Computed values

## CoIrTa [P63/mmc, #194]
N12 results
ΔH_f: -0.50 eV/atom

## Br3NiRb [P63/mmc, #194]
hybrid DFT (HSE06) results
remark: not the ground state
ΔH_f: -1.40 eV/atom

## Ba2SrAu6 [P6/mmm]
r²SCAN+SOC results
remark: doubtful: it includes the strain energy of another functional's geometry
ΔH_f: -0.78 eV/atom

## F5KMnRb [Pmmm, #47]
rSCAN results
remark: doubtful: it includes the strain energy of another functional's geometry
ΔH_f: -2.98 eV/atom

## O3Ti2 [Pbcn, #60]
DFT (r2SCAN) results
remark: doubtful: a missing or small moment may come from starting with too little spin, or none
ΔH_f: -3.11 eV/atom
experimental value: O3Ti2 (β, R-3c): formation enthalpy -1520.9 kJ/mol, or -3.1526 eV/atom (298 K)

## MgAlGaO4 [Imma]
RPA@r²SCAN results
ΔH_f: -2.89 eV/atom

## AgF12NbTa [P1, #1]
rev-vdW-DF2 results
ΔH_f: -2.82 eV/atom

## Ag6AuIn2 [C2/m, #12]
DFT (LDA) results
remark: doubtful: it includes the strain energy of another functional's geometry
ΔH_f: -0.06 eV/atom

## IrRhTi [P2/c, #13]
DFT (PBEsol) results
ΔH_f: -0.71 eV/atom

## AsBa2GeN [P21/m, #11]
PET-MAD-S 1.6 (machine-learned potential) results
ΔH_f: -0.90 eV/atom

## AlN3Ti2V2 [P63/mmc, #194]
DFT (LDA) results
remark: doubtful: it includes the strain energy of another functional's geometry
ΔH_f: -1.62 eV/atom

## Zn3Se2Te [P63mc]
MACE-MPA-0 (machine-learned potential) results
ΔH_f: -0.62 eV/atom

## Al2Cu4GaInS8 [Amm2, #38]
DFT (PBEsol) results
ΔH_f: -0.69 eV/atom

## BaTiO3 [C2221]
hybrid DFT (HSE06) results
ΔH_f: -3.28 eV/atom
experimental value: BaTiO3 (P4mm): formation enthalpy -1660 kJ/mol (298 K, Barin's thermochemical tables)

## As2Cu2LaSr [P-3m1, #164]
SG4 results
remark: doubtful: it includes the strain energy of another functional's geometry
ΔH_f: -0.87 eV/atom

## CdCs2GeO2S2 [C2, #5]
rSCAN results
remark: doubtful: it includes the strain energy of another functional's geometry
ΔH_f: -1.32 eV/atom

## Cu2Ti [Cmcm, #63]
DFT (r2SCAN) results
remark: doubtful: it includes the strain energy of another functional's geometry
ΔH_f: -0.10 eV/atom

## Al2Ga3P4Sb [R3m, #160]
r²SCAN+SOC results
remark: doubtful: it includes the strain energy of another functional's geometry
ΔH_f: -0.50 eV/atom

## Pb3SeSn2Te4 [I4/mmm, #139]
MACE-MPA-0 (machine-learned potential) results
ΔH_f: -0.40 eV/atom

## Rb8K4AsP3 [Imm2]
DFT (r2SCAN) results
ΔH_f: -0.34 eV/atom

## Bi4SeTe5 [Imm2, #44]
r²SCAN+rVV10 results
remark: doubtful: it includes the strain energy of another functional's geometry
ΔH_f: -0.08 eV/atom

## Co2Fe3Ge3Ni [Amm2, #38]
r²SCAN+rVV10 results
ΔH_f: -0.04 eV/atom

## Cd6Ru [Fm-3m, #225]
hybrid DFT (HSE06) results
ΔH_f: 0.04 eV/atom

## CdMg2O5Zn2 [Imm2, #44]
DFT (PBEsol) results
ΔH_f: -1.84 eV/atom